Simulation summary

In experiments on NaTaO3 (P4/mbm), a = 5.508, c = 3.882 Å (tetragonal perovskite, powder, sol-gel, 50 nm crystallites, X-ray diffraction). In experiments on NaTaO3 (perovskite type, Pnma), the density is 7.119 g/cm³ (X-ray cell volume). PBEsol gives tetragonal NaTaO₃ a unit-cell edge length a of 5.491 angstrom, a lattice constant c of 3.958 angstrom, a density of 7.012 g/cm³ and a mean distance to the closest neighbouring atom of 2.086 angstrom.
rev-vdW-DF2 predicts that Pb₃SeO₆ (Cmcm) has a unit-cell edge length a of 10.60 angstrom, a b lattice parameter of 12.28 angstrom, a lattice constant c of 5.954 angstrom, a density of 6.830 g/cm³ and a mean distance to the closest neighbouring atom of 1.989 angstrom.
As measured, unstrained C (phase not stated) has a density of 3.5 g/cm³ (293 K, higher of two allotrope values). rev-vdW-DF2 predicts that C (R3̄m) ((0001) plane strained biaxially by -1.6%) has a unit-cell edge length a of 2.426 angstrom, a lattice constant c of 20.46 angstrom, a density of 2.295 g/cm³, a mean distance to the closest neighbouring atom of 1.401 angstrom, a d_min(C–first shell) of 1.401 angstrom and a distance from C to its farthest first-shell neighbor of 1.401 angstrom.
PBE predicts that SrCeCuO₄ (I4mm) (external pressure of 15 GPa) has a unit-cell edge length a of 3.654 angstrom, a lattice constant c of 12.63 angstrom, a density of 6.997 g/cm³, a mean distance to the closest neighbouring atom of 2.050 angstrom, a d_min(O–first shell) of 1.838 angstrom and a distance from O to its farthest first-shell neighbor of 2.329 angstrom.
PBEsol predicts that Fe₃In₂ (R3̄m) ((0001) plane strained biaxially by -0.5%) has a unit-cell edge length a of 5.192 angstrom, a lattice constant c of 19.45 angstrom, a density of 8.718 g/cm³, a mean distance to the closest neighbouring atom of 2.528 angstrom, a d_min(Fe–first shell) of 2.430 angstrom and a distance from Fe to its farthest first-shell neighbor of 2.807 angstrom.
LDA gives Pb₃ZrTi₂O₉ (Cmmm) a unit-cell edge length a of 5.605 angstrom, a b lattice parameter of 16.81 angstrom, a lattice constant c of 3.989 angstrom, a density of 8.420 g/cm³ and a mean distance to the closest neighbouring atom of 2.073 angstrom.
PBE gives VTaCSi (R3m) (-1% uniaxial strain parallel to [0001]) a unit-cell edge length a of 3.050 angstrom, a lattice constant c of 19.28 angstrom, a density of 8.720 g/cm³, a mean distance to the closest neighbouring atom of 2.225 angstrom, a d_min(C–first shell) of 2.033 angstrom and a distance from C to its farthest first-shell neighbor of 2.171 angstrom.
LDA gives HfZrNi2Sn2 (R3m) (-1% uniaxial strain along [0001]) a unit-cell edge length a of 4.247 angstrom, a lattice constant c of 20.54 angstrom, a density of 9.693 g/cm³, a mean distance to the closest neighbouring atom of 2.569 angstrom, a d_min(Ni–first shell) of 2.560 angstrom and a distance from Ni to its farthest first-shell neighbor of 2.599 angstrom.
PBEsol predicts that Ge₂ZrTiO₆ (P4/mmm) has a unit-cell edge length a of 3.993 angstrom, a lattice constant c of 7.893 angstrom, a density of 5.019 g/cm³ and a mean distance to the closest neighbouring atom of 2.095 angstrom.
PBE gives Al₃As₂Sb (I4̄m2) a unit-cell edge length a of 4.172 angstrom, a lattice constant c of 17.69 angstrom, a density of 3.803 g/cm³ and a mean distance to the closest neighbouring atom of 2.533 angstrom.
When MnGa2O4 (Fd-3m) is measured, a = 8.461 Å (spinel). PBE gives normal spinel MnGa₂O₄ a unit-cell edge length a of 8.536 angstrom, a density of 5.519 g/cm³ and a mean distance to the closest neighbouring atom of 2.031 angstrom.
PBEsol gives In₂PAs (P4̄m2) ((110) plane strained biaxially by -0.8%) a unit-cell edge length a of 4.228 angstrom, a lattice constant c of 5.915 angstrom, a density of 5.271 g/cm³, a mean distance to the closest neighbouring atom of 2.566 angstrom, a d_min(As–first shell) of 2.608 angstrom and a distance from As to its farthest first-shell neighbor of 2.608 angstrom.
As measured, ZrCl4 (P2/c) has a = 6.361, b = 7.407, c = 6.256 Å (X-ray diffraction, on the paper's own axes) and a density of 2.8 g/cm³ (monoclinic). PBE+D3(BJ) predicts that ZrCl₄ (P2/c) has a unit-cell edge length a of 6.326 angstrom, a b lattice parameter of 7.407 angstrom, a lattice constant c of 6.208 angstrom, a density of 2.808 g/cm³, a mean distance to the closest neighbouring atom of 2.395 angstrom and a lattice angle β of the conventional cell of 108.7 degrees.
PBEsol gives GaAlO3 (Cm) (+0.75% biaxial strain in the (001) plane) a unit-cell edge length a of 12.16 angstrom, a b lattice parameter of 3.003 angstrom, a lattice constant c of 5.698 angstrom, a density of 4.760 g/cm³, a mean distance to the closest neighbouring atom of 1.830 angstrom and a d_min(O–first shell) of 1.776 angstrom.
rev-vdW-DF2 predicts that PbSnSSe (Amm2) has a unit-cell edge length a of 4.288 angstrom, a b lattice parameter of 4.210 angstrom, a lattice constant c of 11.73 angstrom, a density of 6.853 g/cm³ and a mean distance to the closest neighbouring atom of 2.725 angstrom.
Measurements on unstrained Li3N (hexagonal, P6/mmm) find a = 3.658, c = 3.882 Å and a density of 1.27 g/cm³ (298 K). PBEsol gives α-Li₃N ((0001) plane strained biaxially by +1%) a unit-cell edge length a of 3.645 angstrom, a lattice constant c of 3.846 angstrom, a density of 1.307 g/cm³, a mean distance to the closest neighbouring atom of 2.014 angstrom, a d_min(Li–first shell) of 1.923 angstrom and a distance from Li to its farthest first-shell neighbor of 2.105 angstrom.
PBEsol gives Hf₃Nb₅N₈ (Fmm2) a unit-cell edge length a of 6.012 angstrom, a b lattice parameter of 10.98 angstrom, a lattice constant c of 10.41 angstrom, a density of 10.74 g/cm³, a mean distance to the closest neighbouring atom of 2.200 angstrom and a d_min(N–first shell) of 2.189 angstrom.
PBEsol gives TaNbAl6 (P4/mmm) a unit-cell edge length a of 3.826 angstrom, a lattice constant c of 8.536 angstrom, a density of 5.790 g/cm³, a mean distance to the closest neighbouring atom of 2.706 angstrom, a d_min(Al–first shell) of 2.706 angstrom and a distance from Al to its farthest first-shell neighbor of 2.870 angstrom.
PBEsol gives Au₂In₃Sn (R3m) (+1.5% uniaxial strain parallel to [11̄00]) a unit-cell edge length a of 4.687 angstrom, a lattice constant c of 22.70 angstrom, a density of 9.987 g/cm³, a mean distance to the closest neighbouring atom of 2.830 angstrom, a d_min(In–first shell) of 2.812 angstrom and a distance from In to its farthest first-shell neighbor of 2.882 angstrom.
PBEsol gives TiVSiGe (Pm) ((010) plane strained biaxially by +1.6%) a unit-cell edge length a of 2.845 angstrom, a b lattice parameter of 3.605 angstrom, a lattice constant c of 5.737 angstrom, a density of 5.777 g/cm³, a mean distance to the closest neighbouring atom of 2.505 angstrom and a d_min(Ge–first shell) of 2.542 angstrom.
PBE gives InGaSb₂ (P3m1) a unit-cell edge length a of 4.533 angstrom, a lattice constant c of 7.476 angstrom, a density of 5.343 g/cm³, a mean distance to the closest neighbouring atom of 2.745 angstrom, a d_min(Sb–first shell) of 2.704 angstrom and a distance from Sb to its farthest first-shell neighbor of 2.872 angstrom.
PBEsol predicts that PdNi₃Si₄ (Pm) (-1.2% uniaxial strain parallel to [001]) has a unit-cell edge length a of 5.244 angstrom, a b lattice parameter of 3.382 angstrom, a lattice constant c of 5.625 angstrom, a density of 6.573 g/cm³, a mean distance to the closest neighbouring atom of 2.293 angstrom and a d_min(Pd–first shell) of 2.356 angstrom.
PBE predicts that TiVSi₄ (F222) (external pressure of 3 GPa) has a unit-cell edge length a of 4.663 angstrom, a b lattice parameter of 8.063 angstrom, a lattice constant c of 8.421 angstrom, a density of 4.430 g/cm³, a mean distance to the closest neighbouring atom of 2.489 angstrom and a d_min(Ti–first shell) of 2.507 angstrom.
PBEsol predicts that AgCrS₂ (C2/m) ((001) plane strained biaxially by +2.4%) has a unit-cell edge length a of 15.12 angstrom, a b lattice parameter of 3.516 angstrom, a lattice constant c of 5.647 angstrom, a density of 5.062 g/cm³, a mean distance to the closest neighbouring atom of 2.364 angstrom and a d_min(S–first shell) of 2.357 angstrom.
LDA gives Zn₂AsBr (R3m) (+1.5% uniaxial strain parallel to [112̄0]) a unit-cell edge length a of 4.040 angstrom, a lattice constant c of 19.82 angstrom, a density of 5.022 g/cm³, a mean distance to the closest neighbouring atom of 2.391 angstrom, a d_min(Zn–first shell) of 2.311 angstrom and a distance from Zn to its farthest first-shell neighbor of 2.352 angstrom.
PBEsol gives Fe₂Pt₃Ni₃ (P4mm) ((001) plane strained biaxially by +2%) a unit-cell edge length a of 3.823 angstrom, a lattice constant c of 6.971 angstrom, a density of 14.23 g/cm³, a mean distance to the closest neighbouring atom of 2.514 angstrom, a d_min(Pt–first shell) of 2.541 angstrom and a distance from Pt to its farthest first-shell neighbor of 2.748 angstrom.
In experiments on unstrained SrCoO3 (cubic perovskite, Pm-3m), a = 3.829 Å. In experiments on unstrained SrCoO3 (perovskite, Pm-3m), the density is 5.605 g/cm³ (from unit-cell volume). PBEsol predicts that cubic perovskite SrCoO₃ ((111) plane strained biaxially by -1%) has a unit-cell edge length a of 3.766 angstrom, a density of 6.048 g/cm³, a mean distance to the closest neighbouring atom of 2.036 angstrom, a d_min(Co–first shell) of 1.883 angstrom, a distance from Co to its farthest first-shell neighbor of 1.883 angstrom and a lattice strain perpendicular to the (111) planes of 0.692 %.
PBE+U gives Sr₅Co₂V₃O₁₄ (P3̄m1) a unit-cell edge length a of 5.713 angstrom and a lattice constant c of 11.75 angstrom.
PBE gives V₆Co₁₆Ge₇ (Fm3̄m) a unit-cell edge length a of 11.18 angstrom.
PBE predicts that HfTiGe₂Si₂ (F222) has a unit-cell edge length a of 5.047 angstrom, a b lattice parameter of 8.650 angstrom, a lattice constant c of 8.912 angstrom, a density of 7.304 g/cm³, a mean distance to the closest neighbouring atom of 2.650 angstrom and a d_min(Ti–first shell) of 2.668 angstrom.
As measured, LiTaO3 (R3c) has a = 5.143, c = 13.756 Å (single crystal) and a density of 7.46 g/cm³ (trigonal (3m), single crystal). PBEsol predicts that LiNbO3-type LiTaO₃ has a unit-cell edge length a of 5.131 angstrom, a lattice constant c of 13.74 angstrom, a density of 7.502 g/cm³, a mean distance to the closest neighbouring atom of 1.936 angstrom and a shortest interatomic distance involving Ta of 1.910 angstrom.
PBE+D3(BJ) predicts that HfSn₃S₇Se (Pm) (+1% uniaxial strain parallel to [100]) has a unit-cell edge length a of 6.447 angstrom, a b lattice parameter of 3.647 angstrom, a lattice constant c of 11.70 angstrom, a density of 5.060 g/cm³, a mean distance to the closest neighbouring atom of 2.569 angstrom and a d_min(S–first shell) of 2.499 angstrom.